Computed values

formula	space group	system	theory	V_0 (LDA) [A^3/atom]	formation energy in the local density approximation [eV atom⁻¹]	measured
LiCu2Si	Fm-3m	compare: mixture	LDA	11.04	-0.275	volume 12.04 Å³/atom (diffraction)